DFT results

Formula & Space group & System & measured & Theory & Remark & Result \\
\hline
ordered ZnSiAs$_{1.5}$P$_{0.5}$ & C2 & - & - & vdW-DF-cx & - & atomic volume 21.4 Å³ per atom \\
Na$_{2}$AlH$_{5}$ & P4/mmm & - & - & r²SCAN & - & formation energy per atom -0.21 eV atom⁻¹ \\
GeH$_{3}$Cl & Cmc2$_{1}$ & at p = 2 GPa & - & r2SCAN+D3(BJ) & - & atomic volume 13.6 Å³ per atom \\
TiZnPt$_{10}$P$_{2}$ & I4/mmm & - & - & optPBE-vdW & - & density of states within about 0.4 eV of the Fermi energy 0.344 states/eV per atom \\
Ag2InF5 & Cmcm & -1% biaxial strain in the (010) plane & - & PBEsol & - & atomic volume 16.9 Å³ per atom \\
CaMn$_{3}$SiGe$_{3}$O$_{12}$ & R-3 & - & - & LDA+U & not the ground state & magnetic moment 0.75 Bohr magnetons per atom \\
C$_{12}$H$_{10}$Cl$_{2}$CdN$_{2}$O$_{4}$ & P-1 & - & - & rVV10 & - & lowest q = 0 optical phonon frequency ν$_{opt}$ (minus sign if imaginary) 24.43 cm-1 \\
As$_{2}$TeO$_{6}$ & Aea2 & - & - & r²SCAN & - & atomic volume 13.6 Å³ per atom \\
C8H7ClO2Ru & P-1 & at 4 GPa & - & HSE06+D3 & - & atomic volume 9.6 Å³ per atom \\
NbAu & P4/mmm & - & - & PBEsol & - & atomic volume 16.9 Å³ per atom \\
BaLa$_{2}$FeO$_{6}$ & R-3 & - & - & PBEsol & - & atomic volume 14.6 Å³ per atom \\
Cs$_{4}$BiSbO$_{5}$ & Cm & - & - & HSE06 & - & computed band gap 3.82 eV \\
β-SnSe & - & (001)-plane biaxial strain: +1.5% & - & HSE06 & - & m$_{e}$* 0.19 m_e \\
CdPb4S5 & I4/mmm & +1% uniaxial strain along [100] & - & GW (G0W0 from HSE06) & - & computed E$_{g}$ (direct) 1.413 eV \\
B1 NaF & - & +1.6% biaxial (001) strain at constant perpendicular cell length & - & PBEsol+D3(BJ) & - & harmonic average of the effective mass of holes over crystal directions 2.312 m_e; ΔE vs. the undeformed cell 2.170 meV/atom; ⟨σ$_{∥}$⟩ (tension positive) 2.137 GPa \\
HfTiP & P-62m & uniaxial strain ε = -1% along [11-20] & - & PBEsol & - & density of states within about 0.2 eV of the Fermi energy 0.835 states/eV per atom; ΔE vs. the undeformed cell 1.263 meV/atom; uniaxial stress (+ tensile, − compressive) -2.506 GPa \\
CaLiSeF & P4/nmm & in the SrLiSeF lattice & - & HSE06 & - & computed band gap 3.80 eV \\
ordered Cd$_{0.5}$Zn$_{0.5}$Se$_{0.25}$Te$_{0.75}$ & P3m1 & - & - & PBEsol & - & formation energy per atom -0.39 eV atom⁻¹ \\
Si$_{3}$Ge$_{6}$C & R3m & uniaxial strain ε = -2% along [0001] & - & PBEsol & - & density of states within about 0.2 eV of the Fermi energy 0.076 states/eV per atom; ΔE vs. the undeformed cell 4.526 meV/atom; uniaxial stress (+ tensile, − compressive) -3.614 GPa \\
CsYCdCl$_{6}$ & P312 & - & - & PET-OMAD-S (machine-learned potential) & - & formation energy per atom -1.90 eV atom⁻¹ \\
ZnS & P3m1 & at 2 GPa & ZnS (8-layer polytype, P63mc) at ambient pressure: volume 19.71 Å³/atom (diffraction) & r²SCAN & - & atomic volume 19.1 Å³ per atom \\
Mo$_{3}$Co$_{2}$Ni & P-6m2 & - & - & HSE06 & - & magnetic moment 0.54 Bohr magnetons per atom \\
Y$_{2}$NiZnO$_{6}$ & C2/m & - & - & PET-OMat-S (machine-learned potential) & without LO-TO splitting & highest Γ-point phonon frequency 631 cm-1 \\
CrTe$_{2}$ & C2/m & ↑↑↓ spin order & - & WC & - & density of states within about 0.4 eV of the Fermi energy 0.570 states/eV per atom; spin polarization ratio near the Fermi energy 15.44 %; maximum local spin moment 2.631 μ_B \\
IrNiCuAl & Pmmm & - & - & PET-OMat-S (machine-learned potential) & - & atomic volume 12.6 Å³ per atom \\
L21 CrCo$_{2}$Ge & - & - & - & LDA & - & computed band gap 0.00 eV \\
W3Au & Pm-3n & +1.6% uniaxial strain along [111], other dimensions held & - & r²SCAN & - & mean nearest-neighbour (NN) spacing 2.609 Å; distance from gold to the closest atom in its first coordination shell 2.833 Å; longest Au bond length in the first coordination shell 2.835 Å \\
SnBiS & C2/m & at p = 1.5 GPa & - & r²SCAN & - & density of states within about 0.2 eV of the Fermi energy 0.210 states/eV per atom \\
SrCu & P6$_{3}$/mmc & - & - & LAK & doubtful: it includes the strain energy of another functional's geometry & formation energy per atom -0.06 eV atom⁻¹ \\
CoNiAs & F-43m & - & - & MS-B86bl & - & density of states within about 0.2 eV of the Fermi energy 0.710 states/eV per atom; average Fermi velocity 3.011 10⁵ m/s \\
Ni$_{2}$AsI & R3m & at p = 1.5 GPa & - & rev-vdW-DF2 & - & atomic volume 19.4 Å³ per atom \\
MoSeTe & Cm & - & - & r2SCAN+rVV10 & - & distance from tellurium to the closest atom in its first coordination shell 2.705 Å; longest Te bond length in the first coordination shell 2.723 Å \\